HfIrCu (Imma), (013) surface | DFT (r2SCAN) | work function: 4.32 eV
Y5Ge3 (P63/mcm), (10-12) surface | r2SCAN+rVV10 | work function: 3.48 eV
hexagonal IrSb (P6₃/mmc, No. 194), (112̄0)-oriented surface | DFT (r2SCAN) | work function: 4.97 eV
NdSbSe (Pnma), (011) surface | DFT (r2SCAN) | work function: 3.71 eV
rhombohedral Nb₅W₃ (R3̄m, No. 166), (101̄1)-oriented surface | DFT (r2SCAN) | work function: 3.51 eV
tetragonal In₄As₃S (I4̄2m, No. 121), (102)-oriented surface | r2SCAN+rVV10 | work function: 4.06 eV
tetragonal Pd₄Cu (I4/mmm, No. 139), (107)-oriented surface | DFT (r2SCAN) | work function: 5.04 eV
Ca4Al15 (R-3m), (0001) surface, another cut | DFT (r2SCAN) | work function: 3.34 eV
HfNb2Re (Immm), (112) surface | DFT (r2SCAN) | work function: 4.48 eV
monoclinic PdSe₂ (C2/c, No. 15), (100)-oriented surface | DFT (r2SCAN) | work function: 5.67 eV; vs measured: PdSe2 (puckered pentagonal layered, Pbca): work function = 4.88 eV (film, 20 layers, Kelvin probe force microscopy)
monoclinic ScZr₄N (C2/c, No. 15), (110)-oriented surface | DFT (r2SCAN) | work function: 3.04 eV
orthorhombic Ti₄CuN₂ (Cmcm, No. 63), (130)-oriented surface | DFT (r2SCAN) | work function: 3.85 eV